First-principles data

r²SCAN gives monoclinic TiTaAl₂C₄ (No. 12) a volume of 10 Å³/atom. rev-vdW-DF2 predicts that rhombohedral ScAlCl₆ (No. 146) has a volume of 24 Å³/atom. HSE06 predicts that orthorhombic Ir₈AgPtCu₂ (No. 44) has a volume of 14 Å³/atom. r²SCAN gives monoclinic TaNb₅B₈ (No. 5) a volume of 10 Å³/atom. PET-OMat-S (machine-learned potential) predicts that NbVAs2Te2 (C2/c) has a volume of 20 Å³/atom. MACE-MPA-0 (machine-learned potential) gives monoclinic KRbSn₂S₂O (No. 12) (remark: doubtful: it relaxed to a cell whose proportions differ from the given one's by over 8%) a volume of 33 Å³/atom. MACE-MPA-0+D3(BJ) (machine-learned potential) gives K3NbO2S2 (Fmm2) (remark: doubtful: it relaxed to a cell whose proportions differ from the given one's by over 8%) a volume of 25 Å³/atom. PBEsol predicts that BaCu2Se2 (Pnma) has a volume of 21 Å³/atom. Experimentally, it has a volume of 21.75 Å³/atom (diffraction). r²SCAN predicts that monoclinic Ni₅Cu₂ (No. 12) (remark: doubtful) has a volume of 11 Å³/atom. PBEsol predicts that hexagonal Mg₃PtGa₃Ge₂ (No. 189) has a volume of 18 Å³/atom. PBEsol predicts that orthorhombic Li₃PS₂O₂ (No. 42) has a volume of 14 Å³/atom. r²SCAN gives monoclinic Fe₂Bi₃SbF₁₆ (No. 8) a volume of 15 Å³/atom.